DFT results

- Co1 Cr1 O6 Y2 in No. 148: r2SCAN net magnetization 0.67 μ_B/atom
- Ag2 Mo1 Pt4 Ti1 in No. 115: HSE06 net magnetization 0.52 μ_B/atom
- C1 Fe1 Ir1 Mg1 Ru1 in No. 47: HSE06 (remark: not the ground state) net magnetization 0.71 μ_B/atom
- Cs2 H6 Mn1 Na1 in No. 164, ferromagnetic alignment: PBEsol+SOC net magnetization 0.20 μ_B/atom
- Fe5 Mn4 Si3 in No. 44: r2SCAN net magnetization 2.05 μ_B/atom
- NpCl4 in I41/amd: PBEsol+U net magnetization 0.60 μ_B/atom
- Ga6 Mn1 Ni5 in No. 71, +2% biaxial strain in (001), no Poisson relaxation: r2SCAN (remark: not the ground state; doubtful: it relaxed to a cell whose proportions differ from the given one's by over 8%) net magnetization 0.32 μ_B/atom
- Bi1 Mn1 O3 in No. 221: r²SCAN+rVV10 net magnetization 0.77 μ_B/atom [experiment: Bi1 Mn1 O3 (monoclinic distorted perovskite, C2/c): saturation moment per atom 0.72 μB (ceramic, 5 K, magnetometry)]
- Cu2 Fe3 Ni3 in No. 65: LDA net magnetization 1.21 μ_B/atom
- Al1 Bi2 O6 Ru1 in No. 148: HSEsol net magnetization 0.10 μ_B/atom
- Hg1 Ni1 Pt4 in No. 123, cell parameters taken from Pt$_{4}$NiZn: HSEsol net magnetization 0.31 μ_B/atom
- Co5 Ti1 in No. 8: r2SCAN (remark: doubtful: a reported test of magnetic order or of stability may not show what is said of it) net magnetization 1.07 μ_B/atom